Computed values

formula & symmetry & case & method & calculated band gap [eV] & measured \\
\hline
orthorhombic Pd4Ag4AlGa & Cmmm, orthorhombic & - & LDA (VWN) & 0.0 & - \\
wurtzite CdSe & - & - & HSE & 1.6 & band gap = 1.7 eV (300 K) \\
hexagonal SiGe & P-6m2, hexagonal & ε_biax = +1% in the (0001) plane & PBE0-1/3 & 2.1 & Si0.5Ge0.5 (alloy, amorphous): optical gap = 1.45 eV (film, hydrogenated a-Si,Ge:H, about 50 at.% Ge, glow discharge, Tauc plot) \\
tetragonal Ga2AlBN4 & P-42m, tetragonal & +1.5% (001) biaxial strain, out-of-plane dimension fixed & MS2 & 2.7 & - \\
tetragonal BeHgGeTe4 & I-4, tetragonal & - & r²SCAN0 & 1.7 & - \\
orthorhombic RuGa2 & Fddd, orthorhombic & +2.25% (001) biaxial strain, out-of-plane dimension fixed & HSE & 0.6 & unstrained RuGa2 (Fddd): band gap = 0.42 eV (thermal gap) \\
tetragonal ScCuCo2C & P4/mmm, tetragonal & - & rev-vdW-DF2 & 0.0 & - \\
Sr2BeN2 & I4/mmm & - & HSE & 1.8 & - \\
rhombohedral Sr2STe & R-3m, rhombohedral & cell parameters taken from Ba2STe & HSE & 2.8 & - \\
orthorhombic TlHBr & Immm, orthorhombic & - & HSE & 3.4 & - \\
orthorhombic Zr4TeS3 & Pmm2, orthorhombic & - & r²SCAN & 0.0 & - \\
WPt2Se4Te2 & C2/m & - & HSE & 0.0 & - \\
hexagonal Au3Cu & P63/mmc, hexagonal & - & HSE & 0.0 & Au3Cu (ordered L1_2, Pm-3m): band gap = 0 eV (metallic, no gap) \\
LaFeRhSi2 & F222 & - & HSE & 0.0 & - \\
orthorhombic Ca2Mg2AsTe2Cl & Imm2, orthorhombic & - & HSE & 2.1 & - \\
tetragonal Bi2O2BrI & P4mm, tetragonal & - & LDA & 1.5 & Bi2O2BrI (alloy, P4/nmm): band gap = 1.81 eV (diffuse-reflectance absorption edge) \\
monoclinic CsMgAuSe2 & P2/c, monoclinic & - & DD-RSH-CAM & 4.0 & - \\
trigonal In6NP2As3 & P3m1, trigonal & ε_biax = +1% in the (0001) plane & PBEsol+D3(BJ) & 0.0 & - \\
GaAlN2 & Pmmn & - & TASK & 3.8 & - \\
hexagonal TiMoCN & P-6, hexagonal & cell parameters taken from ZrMoCN & HSE & 0.0 & - \\
ScInN2 & R3m & +0.75% uniaxial strain along [0001] & GGA-PBEsol & 1.2 & - \\
tetragonal TiVRu2Si4 & P4/mmm, tetragonal & - & HSE & 0.0 & - \\
hexagonal Ti3AuN & P63/mmc, hexagonal & - & HSE & 0.0 & - \\
trigonal Mg2CdZn3Te6 & P3m1, trigonal & ε_biax = +0.8% in the (0001) plane & HSE & 2.0 & - \\